Simulation summary

HSE predicts that the (010) surface of Sn3GeSi2 (space group Cm) (8.5 Å film, hydrogen-capped) (remark: doubtful: it includes the strain energy of another functional's geometry) has a surface formation energy with respect to the bulk and H2 molecules of 0.229 J m⁻². PET-MAD-S 1.6+D3(BJ) (machine-learned potential) gives SbAt3 (space group R-3, rhombohedral) a ΔE_f of -0.4 eV per atom. HSE predicts that the (110) facet of Zr2Co2Sn intermetallic (space group Cmmm, orthorhombic) (7.4 Å film) has a work function φ of 3.5 eV. PBEsol+DMFT predicts that a vanadium dopant on a Mn site in Hf2MnFeIr2Al2 (space group P-4m2, tetragonal) (1 in 4) has a largest paramagnetic-state d-shell local moment at long times of 2.606 Bohr magnetons and a largest instantaneous d-shell magnetic moment of 2.935 Bohr magnetons. PET-OMat-S+D3(BJ) (machine-learned potential) gives a 2D sheet of mercuric bromide (space group P-3m1, trigonal) (3 layers) a cleavage energy of 0.2 J m⁻². r²SCAN predicts that the (101) facet of Sc5Co4Ga intermetallic (space group P4/mmm, tetragonal) (9.2 Å film) (remark: doubtful: it includes the strain energy of another functional's geometry) has a surface energy γ of 2.0 J m⁻². GGA-PBEsol gives Zr substituting for Yb in YbCr2Si2 (space group I4/mmm) (1 in 5) a DOS near E_F (about ±0.4 eV) of 2.010 states/eV per atom, a spin polarization near the Fermi level of 7.46 %, a M_tot per cell of 3.059 Bohr magnetons and a largest local spin magnetic moment μ_spin of 0.331 Bohr magnetons. SevenNet-0 (machine-learned potential) gives CoRu5Ni2Cu6 intermetallic (space group Amm2, orthorhombic) a highest Γ-point phonon frequency of the simulation cell of 234.4 cm-1 and a formation energy referenced to the I4mm phases of Co3NiCu3 and Ru3NiCu3 of 12.35 meV per atom. r2SCAN+rVV10 predicts that a Zn dopant on a Ca site in fluorite calcium fluoride (1 in 8) has a ΔE_sub of 5.6 eV. GGA-PBEsol gives neutral Ti on the Hf site in hafnium titanate (space group Pnc2, orthorhombic) (24-atom cell) a mean outward relaxation of the nearest neighbours around the defect of -0.083 Å and a maximum host-atom displacement of 0.130 Å. HSE gives a Sb dopant on a Bi site in magnesium bismuth oxide (MgBi2O6) (space group P42/mnm, tetragonal) (1 in 8) a theoretical maximum bandgap in the neighbourhood of the Fermi energy of 1.352 eV and a theoretical electronic gap between occupied and empty levels of 1.352 eV. As measured, MgBi2O6 (P42/mnm) has an optical gap of 1.8 eV (at an unstated temperature, on a degenerate n-type polycrystal). GAM predicts that a neutral Ba vacancy in infinite-layer barium cuprate (32-atom cell) has a DOS near E_F (about ±0.4 eV) of 0.717 states/eV per atom. GGA-PBEsol gives the (11-20) facet of tungsten chromium aluminum carbide (WCr3Al2C2) (space group P3m1, trigonal) (5.7 Å film) a mean nearest-neighbour distance of 2.086 Å, a geometric slab thickness excluding atomic radii of 4.552 Å and a min. internuclear distance of 1.880 Å. LDA gives Li8NbO6 (space group R-3) a DOS near E_F (about ±0.4 eV) of 0.418 states/eV per atom. r²SCAN gives Zr3Au2Zn4 intermetallic (space group C2/m, monoclinic) a DOS near E_F (about ±0.2 eV) of 0.629 states/eV per atom. GAM predicts that a neutral native Ti interstitial in titanium dibromide (space group C2/m, monoclinic) (36-atom cell) has a M_tot per cell of 2.078 Bohr magnetons and a largest local spin magnetic moment μ_spin of 1.698 Bohr magnetons. HSE gives a neutral Pt vacancy (site 3 of 3) in Pt5Ag3 (space group Cm) (32-atom cell) a DOS near E_F (about ±0.4 eV) of 0.523 states/eV per atom. r2SCAN+D3(BJ) gives the (110) facet of Mg3Sc4Cu intermetallic (space group P4/mmm, tetragonal) (4.6 Å film) (remark: doubtful: it includes the strain energy of another functional's geometry) a surface energy γ of 1.3 J m⁻². LDA predicts that the (11-20) surface of Ti2SnN (space group P63/mmc) (7.8 Å film) (remark: doubtful: it includes the strain energy of another functional's geometry) has a surface energy γ of 1.9 J m⁻². r²SCAN gives a neutral Mg-on-Na antisite in KNaMg2Bi2 (space group P4mm) (24-atom cell) a mean outward relaxation of the nearest neighbours around the defect of -0.027 Å and a maximum host-atom displacement of 0.046 Å. r²SCAN gives the (001) facet of BaCuGa2 intermetallic (space group Cmcm, orthorhombic) (14.2 Å film) a surface energy γ of 0.8 J m⁻². HSE gives a Ge dopant on a Sn site in Nb6FeSn2 intermetallic (space group P31m, trigonal) (1 in 6) a ΔE_sub of -1.1 eV. N12 gives the neutral B interstitial in Zr2Sn intermetallic (space group I4/mcm, tetragonal) (24-atom cell) a DOS near E_F (about ±0.4 eV) of 0.655 states/eV per atom. HSE gives Ga substituting for Si (next to 1 Ge and 3 Si) in Ge2Si3 (space group I41) (1 in 24) a theoretical maximum bandgap in the neighbourhood of the Fermi energy of 0.923 eV and a theoretical electronic gap between occupied and empty levels of 0.000 eV.